Computed values

Formula	Symmetry	System	Method	Remark	Calculated energy gap [eV]	experiment
Ag2CdGeSeTe3	Cm	+2% uniaxial strain along [100]	HSE06	-	0.60	-
KRbSnTe₄Zn	I222, orthorhombic	-	HSE06	-	1.45	-
Au₂Br₃IRb₆	C2, monoclinic	using the Cs₆Au₂IBr₃ cell parameters	DD-r²SCANH	-	5.19	-
NbRh2Zn	I4/mmm	-	M11-L	-	0.00	-
GeNiTi	Pnma, orthorhombic	under uniaxial strain of +1% in the [010] direction	HSE06	doubtful: the k-points may have missed a band edge, or a crossing of bands	0.15	-
zinc germanium diarsenide	Pna2₁, orthorhombic	-	SG4	-	0.30	ZnGeAs2 (chalcopyrite, I-42d): band gap = 1.15 eV (300 K)
AsAuO₄	I-4, tetragonal	-	HSEsol	-	3.80	-
CaCu₂O₄Si	I-42m, tetragonal	-	GW (G0W0@HSE06)	doubtful: differences from other cells or methods may come from unequal k-meshes, smearings or other settings	2.50	-
LiNbO3-type magnesium metatitanate	-	+2% (10-10) biaxial strain	HSE06	-	5.10	unstrained MgTiO3 (geikielite, R-3): band gap = 3.7 eV
α-diplatinum silicide	-	-1.2% (100) biaxial strain	PBEsol	-	0.00	-
AlPtTa	F-43m, cubic	-	PBEsol	-	0.57	-
SnZn₂Zr₃	P4/mmm, tetragonal	-	HSE06	-	0.00	-
Cd₄HgSe₅	R3m, rhombohedral	pressure: 8 GPa	HSE06	-	1.19	-
As₂In₄NP	R3m, rhombohedral	under uniaxial strain of -2% in the [1-100] direction	LDA	-	0.00	-
RuCo3Ni2	P3m1	-	r2SCAN	-	0.00	-
Br₄MoO	P1, triclinic	-	HSE06+D3(BJ)	-	1.26	-
AlGaMgS₂SeTe	P1, triclinic	-	HSE06	-	2.97	-
CdAs2	I4122	-4.5% biaxial strain in the (110) plane	WC	-	0.22	unstrained CdAs2 (tetragonal, I4122): band gap = 1.0 eV
HfMoS₄	C2/c, monoclinic	-	HSE06	-	0.00	-
AlCuNiTi	P-6m2, hexagonal	-	vdW-DF3-opt1	-	0.00	-
CsBaCO3F	P-6m2	-	DD-r²SCANH	-	8.37	-
ilmenite-type CuO₃V	R-3, rhombohedral	-	HSE06	-	1.73	-
MoSe₄W	Cm, monoclinic	-	HSE06+D3(BJ)	-	1.21	Mo0.5W0.5Se2 (monolayer, P63/mmc): optical gap = 1.65 eV (monolayer, 12 K, photoluminescence)
Bi₂KMg₂Rb	P4mm, tetragonal	-	PBEsol0	-	1.51	-